DFT results

InGaO3 (R32, No. 155)
functional: r²SCAN
calculated max. energy gap near EF: 2.000 eV
calculated energy of the lowest unoccupied state relative to the highest occupied state: 2.000 eV
experimental value: InGaO3 (β-Ga2O3 type, C2/m): band gap 3.3 eV (approximate)

Mg2Zn3S5 (Cm, No. 8), neutral zinc antisite on the magnesium site (Zn_Mg) (site 1 of 2), 30-atom cell
functional: HSE06@PBE
calculated max. energy gap near EF: 3.347 eV
calculated energy of the lowest unoccupied state relative to the highest occupied state: 3.347 eV

ZrSiC2 (P3m1, No. 156)
functional: WC
calculated max. energy gap near EF: 0.811 eV
calculated energy of the lowest unoccupied state relative to the highest occupied state: 0.811 eV

NaSnP (Cmc21, No. 36), phosphorus-site germanium (Ge_P), under +1% of biaxial strain in the (10-10) plane (on the ordered crystal's own axes), 1 in 8
functional: HSE03
calculated max. energy gap near EF: 0.593 eV
calculated energy of the lowest unoccupied state relative to the highest occupied state: 0.000 eV
maximum local spin moment: 0.193 μ_B
experimental value: undoped NaSnP (P63mc): band gap 0.95 eV (powder, diffuse reflectance)

Sc2In2AlN5 (C2/m, No. 12), neutral nitrogen vacancy (V_N) (next to 2 In and 4 Sc), 30-atom cell
functional: PBEsol
calculated max. energy gap near EF: 0.656 eV
calculated energy of the lowest unoccupied state relative to the highest occupied state: 0.000 eV

CsHSO4 (P21/c), K substituting for Cs, 1 in 4
functional: MS2
calculated max. energy gap near EF: 6.193 eV
calculated energy of the lowest unoccupied state relative to the highest occupied state: 6.193 eV

CsGaTe2 (C2/c, No. 15), neutral tellurium vacancy (V_Te) (site 5 of 5), 32-atom cell
functional: PBE0
calculated max. energy gap near EF: 2.308 eV
calculated energy of the lowest unoccupied state relative to the highest occupied state: 2.308 eV

LaYAl2O6 (R32, No. 155), neutral yttrium antisite on the lanthanum site (Y_La), 40-atom cell
functional: B3LYP
calculated max. energy gap near EF: 6.788 eV
calculated energy of the lowest unoccupied state relative to the highest occupied state: 6.788 eV

stishovite (silicon(IV) oxide) (P42/mnm, No. 136)
functional: SCAN
calculated max. energy gap near EF: 6.230 eV
calculated energy of the lowest unoccupied state relative to the highest occupied state: 6.230 eV
experimental value: optical gap 8.75 eV (single crystal, 290 K, optical absorption threshold)

disodium metasilicate (Cm, No. 8), neutral silicon vacancy (V_Si), 36-atom cell
functional: r²SCAN
calculated max. energy gap near EF: 2.612 eV
calculated energy of the lowest unoccupied state relative to the highest occupied state: 1.068 eV

manganese thiophosphate (C2/m, No. 12), neutral manganese vacancy (V_Mn), 30-atom cell
functional: HSE06
calculated max. energy gap near EF: 1.823 eV
calculated energy of the lowest unoccupied state relative to the highest occupied state: 0.000 eV
net spin magnetic moment per cell: 3 μ_B
maximum local spin moment: 4.397 μ_B
experimental value: undoped MnPS3 (C2/m): optical gap 2.94 eV (with localised transitions between d levels at lower energies, at 5 K)

Mg2AsI (P3m1, No. 156), neutral arsenic vacancy (V_As), 36-atom cell
functional: B3LYP
calculated max. energy gap near EF: 1.491 eV
calculated energy of the lowest unoccupied state relative to the highest occupied state: 0.464 eV
net spin magnetic moment per cell: 1 μ_B
maximum local spin moment: 0.025 μ_B